Compound	Symmetry	System	Method	Remark	Result	experiment
YIr2	P63/mmc	-	HSE	-	D(E) averaged from about 0.4 eV below to about 0.4 eV above EF 0.394 states/eV per atom	-
CaNb2O6 (calcium metaniobate)	C2/m	-	MACE-MPA-0 (machine-learned potential)	-	atomic volume 14.4 Å³ per atom	CaNb2O6 (Pbcn): volume 12.41 Å³/atom (diffraction)
AuBi2Sb	R-3m	neutral Bi vacancy, 28-atom cell, from the pure elements	optB88-vdW	doubtful: it includes the strain energy of another functional's geometry	defect formation energy 1.16 eV	-
CaCr2B6	Immm	-	GGA-PBEsol	-	atomic volume 9.0 Å³ per atom	-
Ca2MnIr4P3	P-4m2	Cu_Ir (site 2 of 3), 25% Cu doping	LDA	not the ground state	D(E) averaged from about 0.4 eV below to about 0.4 eV above EF 0.575 states/eV per atom; spin polarization around the Fermi energy 5.81 %; total spin magnetic moment of the cell 1.39 μ_B; maximum spin magnetic moment on a single atom 1.694 μ_B	-
Ti6In2N	P-3m1	(10-10) surface plane, 10.2 Å thick	HSE	doubtful: it includes the strain energy of another functional's geometry	surface formation energy 1.73 J/m²	-
Ti6RuFe	-	(100) film, about 11 Å thick ({110} on the underlying tetragonal axes), with Mn for the outermost Fe	HISS	-	D(E) averaged from about 0.2 eV below to about 0.2 eV above EF 0.753 states/eV per atom	-
Ba3Ca	P-6m2	(11-20) surface plane, 4.2 Å thick	HSEsol	doubtful: a label or description may not fit the structure that was computed	D(E) averaged from about 0.2 eV below to about 0.2 eV above EF 1.268 states/eV per atom	-
Li2TlMnBr6	P-1	(100) surface plane, 10.4 Å thick	HSE	doubtful: the cells may differ in a second way, such as a distortion that only some of them made, so their differences needn't come from the stated change	theoretical bandgap 1.17 eV	-
WFe2Ni	P4/mmm	-	r²SCAN	-	D(E) averaged from about 0.4 eV below to about 0.4 eV above EF 0.650 states/eV per atom; spin polarization around the Fermi energy -8.61 %; maximum spin magnetic moment on a single atom 1.722 μ_B	-
Zn2ZrGe2	Cmcm	(100) surface plane, 7.6 Å thick	HSE	-	E_vac − EF 4.56 eV	-
Zn2SSe	Cm	Te_S (site 1 of 3), sublattice concentration 1/9	rev-vdW-DF2	doubtful: it includes the strain energy of another functional's geometry	substitution energy E_sub 1.14 eV	-
VN (vanadium nitride)	I41md	Pb_V, sublattice concentration 1/18	MACE-MPA-0+D3(BJ) (machine-learned potential)	-	substitution energy E_sub 5.76 eV	-
SrRhAuGa2	P4/nmm	(110) surface, 6.5 Å film	HSE	-	theoretical bandgap 0.00 eV	-
FePtNi2	I-4m2	(100) surface plane, 3.6 Å thick	r²SCAN	-	D(E) averaged from about 0.2 eV below to about 0.2 eV above EF 0.924 states/eV per atom; spin polarization around the Fermi energy -63.53 %; maximum spin magnetic moment on a single atom 3.390 μ_B	-
Pt2Cu	-	(001)-oriented slab, around 11 angstroms thick, outermost platinum swapped out for palladium	vdW-DF3-opt1	-	D(E) averaged from about 0.2 eV below to about 0.2 eV above EF 1.247 states/eV per atom	-
Y2ZrZn3	P-3m1	(10-10) surface plane, 16.8 Å thick	HISS	-	theoretical bandgap 0.00 eV	-
La2Sc4Ge3O2	I4/mmm	(101) surface plane, 8.4 Å thick	LDA	doubtful: it includes the strain energy of another functional's geometry	surface formation energy 1.40 J/m²	-
HfTi4C2N3	R3m	S_C (next to 6 Ti), sublattice concentration 1/8	r²SCAN	-	D(E) averaged from about 0.4 eV below to about 0.4 eV above EF 0.335 states/eV per atom	-
MgZnSSe	R3m	(11-20) surface plane, 6.0 Å thick	PET-OMAD-S+D3(BJ) (machine-learned potential)	-	surface formation energy 0.77 J/m²	-
SrTeO3 (strontium tellurite)	P21/c	Se_Te, sublattice concentration 1/8	r2SCAN+rVV10	doubtful: it includes the strain energy of another functional's geometry	substitution energy E_sub 0.34 eV	-
LuInO3	Pnma	-	r²SCAN	-	theoretical direct band gap 3.228 eV	-
MgGeAs2 (magnesium germanium arsenide)	I-42d	Ta_Ge, sublattice concentration 1/8	r²SCAN	-	a 5.955 Å; c 11.23 Å; mean distance between the dopant and its 4 nearest neighbours 2.481 Å; ΔV/V (per-atom volumes) 0.903 %	-
SnGe3O8	Cmmm	P_O (site 1 of 3), sublattice concentration 1/16	r²SCAN	-	total spin magnetic moment of the cell 0.987 μ_B; maximum spin magnetic moment on a single atom 0.210 μ_B	-